Compound & Space group & Case & Method & Remark & Result & measured \\
\hline
Fr2CuAgO4 & Amm2 & +2% uniaxial strain along [100] & HSE06 hybrid DFT & without LO-TO splitting & maximum zone-center phonon frequency (no LO-TO splitting) 641 cm-1 & - \\
niobium palladium silicide (Nb$_2$PdSi$_2$) & Immm, no. 71 & - & r2SCAN meta-GGA & - & density of electronic states g(E) within roughly 0.2 eV on either side of the Fermi level 0.307 states/eV per atom & - \\
magnesium lanthanum silver silicide (MgLaAgSi$_2$) & F222, no. 22 & - & r2SCAN meta-GGA & - & density of electronic states g(E) within roughly 0.4 eV on either side of the Fermi level 0.359 states/eV per atom & - \\
Zr$_3$V$_3$SiAs$_2$ & P$\bar{6}$2m, no. 189 & at the lattice parameters of Zr$_3$Ti$_3$SiAs$_2$ & DFT (PBEsol) & - & net magnetization 0.35 Bohr magnetons per atom & - \\
tungsten aluminum gallium carbide (W$_6$Al$_2$GaC$_3$) & Cm, no. 8 & - & r2SCAN meta-GGA & - & density of electronic states g(E) within roughly 0.4 eV on either side of the Fermi level 0.577 states/eV per atom; highest Γ-point phonon frequency of the simulation cell 712.6 cm-1; energy relative to the composition-weighted average of W$_2$GaC and W$_2$AlC in their R3m forms 3.031 meV per atom & - \\
molybdenum mercury indium fluoride (MoHgInF$_6$) & P312, no. 149 & - & PET-OMat-S (machine-learned potential) & - & lowest zone-center optical phonon frequency (negative if imaginary) 13.57 cm-1 & - \\
rubidium potassium rhodium fluoride (Rb$_2$KRhF$_6$) & Fm$\bar{3}$m, no. 225 & - & DFT (PBEsol) & - & V/N 17.5 Å^3/atom & volume = 17.48 Å³/atom (diffraction) \\
copper(I) tetracyanoborate & P$\bar{4}$3m, no. 215 & -1.6% (001) biaxial strain & HSE06 hybrid DFT & - & calculated energy band gap 4.80 eV & - \\
MnFeAl2 & Fm-3m & - & HSE06 hybrid DFT & - & density of electronic states g(E) within roughly 0.2 eV on either side of the Fermi level 0.268 states/eV per atom; spin polarization near the Fermi level -47.78 %; largest local spin magnetic moment μ$_{spin}$ 3.911 μB & - \\
dipalladium silicide & Fm$\bar{3}$m, no. 225 & - & MS1 & - & density of electronic states g(E) within roughly 0.2 eV on either side of the Fermi level 0.565 states/eV per atom; Fermi-surface average of v$_F$ 5.558 10⁵ m/s; E − E(P$\bar{6}$2m) 81.67 meV per atom & - \\
MnCr2Te4 & P-1 & - & AM05 & - & net magnetization 0.00 Bohr magnetons per atom & - \\
TiWIr6 & P4/mmm & - & r2SCAN+rVV10 & - & formation energy from the elements -0.60 eV atom⁻¹ & - \\
Ba$_2$CN$_2$Cl$_2$ & C2/m, no. 12 & at the lattice parameters of Sr$_2$CN$_2$Cl$_2$ & TPSSh & - & calculated E$_g$^dir 5.230 eV & - \\
LiBeZrAu intermetallic & F$\bar{4}$3m, no. 216 & - & PET-MAD-S 1.6 (machine-learned potential) & - & aggregate compressional wave velocity V$_P$ 4.132 km s⁻¹; transverse acoustic velocity v$_T$ in polycrystalline form 1.552 km s⁻¹; Θ$_D$ (elastic) 210.8 K & - \\
Cs$_2$Y$_2$MgZnSe$_6$ & Amm2, no. 38 & - & optB88-vdW & - & directionally averaged hole effective mass (harmonic mean) 0.557 m_0 & - \\
ScO2 & P-1 & +1% uniaxial strain along [001] & HSE06 hybrid DFT & - & V/N 11.0 Å^3/atom & - \\
nickel metasilicate & R$\bar{3}$, no. 148 & - & DD-RSH-CAM & - & largest local spin magnetic moment μ$_{spin}$ 1.841 μB & - \\
Ba$_2$Zn$_3$ intermetallic & Immm, no. 71 & - & r2SCAN+D4 & - & density of electronic states g(E) within roughly 0.2 eV on either side of the Fermi level 0.614 states/eV per atom & - \\
Ru$_3$Cu intermetallic & Pmmm, no. 47 & - & PET-OMAD-S (machine-learned potential) & - & compression modulus 276 GPa & - \\
Ti$_3$Ta$_2$NbW$_3$Al$_3$ & Cmm2, no. 35 & - & HSE06 hybrid DFT & - & V/N 16.4 Å^3/atom & - \\
Ag$_3$TaSSe$_3$ & R3m, no. 160 & - & r2SCAN meta-GGA & - & cell parameter a 8.638 angstrom; unit-cell edge length c 11.00 angstrom; density ρ 5.421 g/cm³; mean distance to the closest neighbouring atom 2.455 angstrom & - \\
Cu2SnGeAs4 & I-4 & - & optPBE-vdW & - & density of electronic states g(E) within roughly 0.4 eV on either side of the Fermi level 0.462 states/eV per atom; energy relative to the composition-weighted average of CuGeAs$_2$ and CuSnAs$_2$ in their I$\bar{4}$2d forms 2.574 meV per atom & - \\
Mo$_5$Ru intermetallic & P4/mmm, no. 123 & - & r2SCAN meta-GGA & - & density of electronic states g(E) within roughly 0.2 eV on either side of the Fermi level 0.987 states/eV per atom; direction-averaged Drude plasma frequency 5.426 eV; intraband plasma energy for polarisation parallel to the basal plane 5.640 eV; Drude plasma energy ħω_p along the c axis 4.971 eV; orientation-averaged ρλ product 7.759 10⁻¹⁶ Ω m²; ρ$_{0λ}$ within the basal plane 6.816 10⁻¹⁶ Ω m² & - \\
NiAgAl$_2$ intermetallic & R3m, no. 160 & - & r2SCAN meta-GGA & - & density of electronic states g(E) within roughly 0.2 eV on either side of the Fermi level 0.412 states/eV per atom; Fermi-surface average of v$_F$ 5.593 10⁵ m/s & - \\